According to HSE06, SiTe2 [I4/mcm] (at 3 GPa) has a volume per atom of 24.4 A^3/atom.

At the HSE06+D3 level, MgTe [P-3m1] shows a theoretical lowest direct bandgap of 2.823 eV. In the lab, MgTe (F-43m) shows a band gap of 3.6 eV.

According to MACE-MPA-0 (machine-learned potential), MoPd9Ta2 [P4/mmm] ((001) in-plane biaxial strain of +2.4%) has a volume per atom of 15.9 A^3/atom.

At the r2SCAN level, Hf2O8TiV [C222] shows an electron spin polarization in an energy window around E_F of 98.55 % and a largest on-site spin moment of 0.876 μB.

At the r2SCAN level, CrPd6Rh [P4/mmm] ((110) in-plane biaxial strain of -2%) (remark: doubtful) shows a volume per atom of 14.5 A^3/atom.

According to vdW-DF3-opt1, BaBrPb [R-3m] has a lowest zone-centre optic mode frequency (negative when imaginary) of 52.64 cm⁻¹.

At the MACE-MPA-0 (machine-learned potential) level, AgAlMo3Ru3 [Pmm2] (under +3% shear between [010] and [001]) shows a total energy per atom referenced to zero strain of 1.646 meV atom⁻¹ and a shear stress τ of 1.188 GPa.

According to HSE06, CrO12W3 [Cm] (5 GPa) has a theoretical lowest direct bandgap of 2.219 eV.

According to MS2, AlN (under +4.5% shear between [1-100] and [11-20]) (remark: doubtful: the result may have an error that comes from the set-up or the analysis) has an orientationally averaged effective hole mass (harmonic average) of 0.713 mₑ.

According to HSE06, Ag2CrO2 [P-3m1] (↑↑↓) has a theoretical E_g of 0.00 eV.

At the rev-vdW-DF2 level, Hf2NbSe3Te3 [P3m1] (+2% biaxial strain in (0001), no Poisson relaxation) shows a near-Fermi-level density of states (DOS, window half-width ≈ 0.2 eV) of 0.464 states/eV per atom and a direction-averaged in-plane stress σ_ip (positive for tension) of 2.304 GPa.

At the HSE06 level, Cd2CuScTe4 [Ama2] shows a formation energy of -0.70 eV per atom.